Calculated properties

We ran PBEsol on Lu₄SnGe₃O₁₄ (No. 166) and found that its onset of strong absorption (10 per μm) is 4.680 eV, its reflectance at 589 nm is 14.04 %, its refractive index at 589 nm is 2.198, its extinction coefficient at 589 nm is 0.000, its refractive index at 193 nm is 2.912 and its extinction coefficient at 193 nm is 0.813.
We ran LDA on an Al substitutional on Ga in NaIn₂GaF₆ (No. 225) (1 in 4) (remark: doubtful: it includes the strain energy of another functional's geometry) and found that its substitution energy is -3.78 eV.
When the (100) surface of AuAg2SiSe4 (I-42m) (14.4 Å film) is calculated with PET-MAD-S 1.6 (machine-learned potential), the surface energy is 0.27 J/m2.
When the (11-20) surface of LaPtPdIn (No. 160) (4.6 Å film) is calculated with rev-vdW-DF2 (remark: doubtful), the density of states within about 0.2 eV of the Fermi level is 0.422 states/eV per atom.
When Al substituting for Zn in KLiZnO2 (C2/m) (1 in 6) is calculated with r2SCAN+rVV10, the substitution energy is -1.90 eV.
When Na₂Pb₂₅Se₂₇ (No. 107) (middle pair) is calculated with CHGNet 0.3.0 (machine-learned potential), the interaction energy of the pair (negative for attraction) is 0.069 eV.
When HgPbO₃ (No. 148) is calculated with PBEsol, the lowest optical phonon at the zone centre (negative if imaginary) is 52.45 cm⁻¹.
We ran r²SCAN on the (110) surface of chalcopyrite BeGeAs₂ (7.6 Å film) and found that its electron affinity is 4.71 eV.
When a (110) film of CoPtCuAl5 (about 8 Å thick) is calculated with MS-PBEl, the magnetic moment is 0.07 μB/atom.
When Zn₄SSeTe₂ (No. 160) is calculated with r²SCAN, the lattice constant a is 4.125 Å and the lattice constant c is 80.67 Å.
When Hf₄CN (No. 109) is calculated with HSE06 (remark: doubtful: it includes the strain energy of another functional's geometry), the formation energy is -1.01 eV/atom.
Experiment gives MnPd2Sn (Fm-3m) a volume of 16.25 Å³/atom (diffraction). We ran r²SCAN on full-Heusler MnPd₂Sn and found that its volume is 16.3 Å³/atom.
We ran r²SCAN on CaMgIn (No. 189) and found that its lattice constant a is 8.041 Å, its lattice constant c is 4.406 Å, its density is 3.618 g/cm³, its mean distance to the nearest neighbour is 3.096 Å and its shortest distance between two atoms is 2.965 Å.
When Sr₄MnRe₃Si₄ (No. 121) is calculated with PBEsol (remark: not the ground state), the volume is 23.1 Å³/atom.
When CaLa₂Cu₂O₆ (No. 139) is calculated with HSE06, the density of states within about 0.4 eV of the Fermi level is 0.117 states/eV per atom.
When osmium tetrachloride (OsCl₄) (No. 65) is calculated with rVV10, the largest spin moment on one atom is 1.135 μB.
We ran PBEsol on a neutral Ni vacancy (site 3 of 5) in MnNi₁₄As (No. 123) (32-atom cell) and found that its density of states within about 0.4 eV of the Fermi level is 1.380 states/eV per atom, its spin polarisation near the Fermi level is -37.45 %, its net spin moment of the cell is 18.92 μB and its largest spin moment on one atom is 3.097 μB.
When the (010) surface of Y₅HfN₆ (No. 12) (10.1 Å film) is calculated with PBEsol, the work function is 2.57 eV.
When the (001) surface of Ba₄ZnO (No. 63) (10.7 Å film) is calculated with r²SCAN, the mean distance to the nearest neighbour is 2.647 Å, the distance between the film's outermost nuclei is 9.529 Å and the shortest distance between two atoms is 2.369 Å.
We ran PBEsol on an Ir substitutional on In in chalcopyrite copper indium diselenide (1 in 8) and found that its substitution energy is 2.53 eV.
We ran r²SCAN on the (100) surface of orthorhombic lanthanum yttrium oxide (No. 62) (9.1 Å film) and found that its surface energy is 1.13 J/m2.
When NbW2Ge2Si4 (Fmm2) is calculated with HISS, the density of states within about 0.4 eV of the Fermi level is 0.173 states/eV per atom.
We ran SOGGA on the (11-20) surface of In3Ga2As2Sb3 (R3m) (8.8 Å film) and found that its ionization potential is 4.64 eV.
When a neutral Te vacancy (next to 3 Zr) in Zr₃TaTe₈ (No. 166) (24-atom cell, from the pure elements) is calculated with optB88-vdW (remark: doubtful: it includes the strain energy of another functional's geometry), the formation energy is 3.06 eV.
When a Rh substitutional on Ge in chalcopyrite zinc germanium phosphide (1 in 10) is calculated with PBEsol (remark: doubtful), the substitution energy is 0.77 eV.
We ran GAM on a neutral N vacancy (next to 4 In) in In₄GaN₅ (No. 44) (30-atom cell, from the pure elements) (remark: doubtful: it includes the strain energy of another functional's geometry) and found that its formation energy is 0.87 eV.
When silicon monotelluride (SiTe) (No. 164) is calculated with HSE06 (remark: doubtful), the density of states within about 0.4 eV of the Fermi level is 0.123 states/eV per atom.
We ran r²SCAN on a neutral Si-on-Sn antisite in Nb4C2SiSn (P-6m2) (32-atom cell) and found that its mean outward shift of the defect site's first shell of neighbours is -0.039 Å and its largest shift of a host atom is 0.079 Å.
We ran r2SCAN+SOC on a Bi substitutional on Zn in ZnInGeAs₃ (No. 8) (1 in 6) and found that its density of states within about 0.4 eV of the Fermi level is 0.126 states/eV per atom.
We ran HSEsol on the (10-10) surface of Ti2TaZn6 (P6/mmm) (18.9 Å film) (remark: doubtful: it includes the strain energy of another functional's geometry) and found that its surface energy is 1.89 J/m2.
We ran r2SCAN+rVV10 on a Co substitutional on Rh in V₂WRh (No. 123) (1 in 8) and found that its density of states within about 0.4 eV of the Fermi level is 0.938 states/eV per atom, its spin polarisation near the Fermi level is 19.21 %, its net spin moment of the cell is 5.586 μB and its largest spin moment on one atom is 1.659 μB.
We ran r²SCAN on an Au substitutional on Pd (next to 8 Pd and 4 Sc) in LaScPd₆ (No. 123) (1 in 24) and found that its density of states within about 0.4 eV of the Fermi level is 0.324 states/eV per atom.